compound  symmetry  system  experiment  theory  remark  result
pyrite-type palladium diantimonide  -  (001) slab, t_film = 9.7 Å  -  AM05  doubtful: the cells may differ in a second way, such as a distortion that only some of them made, so their differences needn't come from the stated change  average DOS within approximately ±0.2 eV of the Fermi level 0.424 states/eV per atom
Ru3Pt intermetallic  Pmm2  substitutional zinc on the platinum site, 25% Zn doping  -  GGA-PBEsol  -  average DOS within approximately ±0.4 eV of the Fermi level 0.998 states/eV per atom
InGaAs2  P3m1  neutral As interstitial, 36-atom cell, from the pure elements  -  GGA-PBEsol  -  E_f 2.07 eV
Heusler FeCo2Ge  -  (110) slab, t_film = 8.1 Å  -  GGA-PBE  -  mean nearest-neighbor separation 2.423 Å; distance between the top and bottom atomic planes of the slab 6.397 Å; separation of the closest pair of atoms 2.377 Å
NbV2MoO6  R3  -  -  GGA-PBEsol  doubtful  cell parameter a 4.841 Å; c-axis length 15.23 Å
Pt (platinum)  -  thin film exposing the (111) face, around 14 angstroms thick, outermost platinum swapped out for ruthenium  -  GGA-PBEsol  -  mean nearest-neighbor separation 2.680 Å; distance between the outermost atomic planes 11.05 Å; distance from a substituent to the closest unsubstituted atom of the slab 2.637 Å
Na3YIn2S6  C2/m  -  -  DFT-LDA  -  formation energy from the elements -1.34 eV per atom
RhAuPb4 intermetallic  I422  (100) slab, t_film = 7.1 Å  -  DFT-LDA  -  average DOS within approximately ±0.2 eV of the Fermi level 0.522 states/eV per atom
Hf2Ti2NbC3N2  Imm2  -  -  r2SCAN+rVV10  doubtful: it includes the strain energy of another functional's geometry  mixing enthalpy with respect to Imm2 Hf2Ti2NbN5 and Imm2 Hf2Ti2NbC5 -49.34 meV/atom
InGaAlAs3 (indium gallium aluminum arsenide)  P3m1  (11-20) slab, t_film = 8.2 Å  -  PBE+D3(BJ)  doubtful: it includes the strain energy of another functional's geometry  surface energy γ 0.74 J m-2
montroydite (mercuric oxide)  Pnma  neutral oxygen monovacancy, 32-site supercell, μ_Hg at the Hg-rich limit  -  rVV10  -  E_f 0.50 eV
Ba2MnCoO6 (barium manganese cobalt oxide)  P-3m1  -  -  WC  -  average DOS within approximately ±0.4 eV of the Fermi level 0.388 states/eV per atom; spin polarisation in the vicinity of the Fermi level 89.75 %; maximum atom-resolved spin moment 2.175 Bohr magnetons
Ge3Sn  P3m1  -  -  r2SCAN+SOC  doubtful: it includes the strain energy of another functional's geometry  formation energy from the elements 0.07 eV per atom
wurtzite GaN  P63mc  (10-10) surface, 11.2 Å film  electron affinity 4.06 eV ((10-10) face, scanning tunnelling spectroscopy in vacuum)  MS2  -  electron affinity 4.19 eV
TiS (titanium monosulfide)  -  thin film exposing the (11-20) face, around 8 angstroms thick, outermost sulfur swapped out for selenium  -  DFT-LDA  -  magnetic moment 0.20 Bohr magnetons per atom
GeSi2N4  Imma  substitutional carbon on the nitrogen site (next to 1 Ge and 3 Si), 1 out of 16  -  PBE+D3  doubtful: it includes the strain energy of another functional's geometry  substitution energy 3.74 eV
Co2GeS2Se  P2_1  (001) slab, t_film = 5.5 Å  -  GGA-PBE  doubtful: it includes the strain energy of another functional's geometry  surface energy γ 0.65 J m-2
KNaY4Cu2S8  Amm2  -  -  GGA-PBEsol  -  bulk modulus B 58 GPa
CsCl-type HfCo  -  (110) slab, t_film = 6.7 Å  -  GGA-PBE  -  average DOS within approximately ±0.2 eV of the Fermi level 0.723 states/eV per atom; maximum atom-resolved spin moment 0.001 Bohr magnetons
Ti8C5 (titanium carbide)  R-3m  neutral carbon monovacancy (site 3 of 3), 26-site supercell, μ_C at the C-rich limit  -  r²SCAN  doubtful: it includes the strain energy of another functional's geometry  E_f 2.32 eV
TiPtSe2Te2  Pm  -  -  DFT-LDA  -  average DOS within approximately ±0.4 eV of the Fermi level 0.299 states/eV per atom
CaMnZn2  P4/nmm  -  -  MACE-MPA-0 (machine-learned potential)  doubtful: it relaxed to a cell whose proportions differ from the given one's by over 8%  formation energy from the elements 0.08 eV per atom
Ba3CdF8 (barium cadmium fluoride)  Pm  substitutional potassium on the barium site (site 1 of 3), 1 out of 6  -  GGA-PBEsol  -  computed max. energy gap near E_F 4.952 eV; computed occupied-unoccupied gap 0.000 eV
MnB2 (manganese diboride)  P6/mmm  neutral boron monovacancy, supercell size: 24 atoms  -  r²SCAN  -  average DOS within approximately ±0.4 eV of the Fermi level 0.249 states/eV per atom; net μ_spin per cell 0.000 Bohr magnetons; maximum atom-resolved spin moment 2.660 Bohr magnetons
SnZnSi2O6  C2/c  (001) surface, 7.7 Å film  -  r²SCAN  -  electron affinity 3.20 eV
Fe3Si (triiron silicide)  Fm-3m  (110) slab, t_film = 5.9 Å  -  r²SCAN  -  magnetic moment 1.87 Bohr magnetons per atom
Al2NP  R-3m  neutral Al vacancy, 28-atom cell  -  GGA-PBEsol  -  average DOS within approximately ±0.4 eV of the Fermi level 0.154 states/eV per atom
Au3AgIn intermetallic  P3m1  neutral gold monovacancy (next to 3 Ag, 6 Au and 2 In), 30-atom cell, chemical potentials of the pure elements  -  vdW-DF2  doubtful: it includes the strain energy of another functional's geometry  E_f -1.96 eV
In2O3  C2/m  (100) surface, 5.8 Å film  bulk In2O3 (Ia-3): band gap 2.93 eV (single crystal, photoelectron spectroscopy)  HSE06@PBE  -  computed direct band gap 2.086 eV
FeCoB2 (iron cobalt boride)  Pmc2_1  (010) slab, t_film = 7.8 Å  -  GGA-PBEsol  -  E_vac − E_F 4.76 eV
γ-titanium aluminide  P4/mmm  (101) slab, t_film = 11.5 Å  -  r²SCAN  -  surface energy γ 1.87 J m-2
BaClBr  P4/nmm  (100) slab, t_film = 4.9 Å  -  PBE0@PBE  -  ionisation energy 8.69 eV